C5H4O2N2 (P21/m): calculated and measured properties

Volume
- calculated, HSE06+D3: 9.842 Å³/atom
- calculated, r2SCAN+rVV10: 9.37 Å³/atom
- calculated, HSE06+D3(BJ): 9.928 Å³/atom
- calculated, rVV10: 9.615 Å³/atom
- calculated, optB88-vdW: 9.62 Å³/atom
- calculated, MACE-MPA-0+D3(BJ) (machine-learned potential): 10.26 Å³/atom
- calculated, vdW-DF3-opt1: 9.225 Å³/atom
- calculated, PET-OMat-S+D3(BJ) (machine-learned potential): 9.758 Å³/atom
- calculated, PET-OMAD-S+D3(BJ) (machine-learned potential): 9.385 Å³/atom
- calculated, r2SCAN+D3(BJ): 9.51 Å³/atom
- calculated, LDA: 8.407 Å³/atom
- calculated, r2SCAN+D3(BJ)-ATM: 9.617 Å³/atom
- experiment: 10.17 Å³/atom (293 K, diffraction)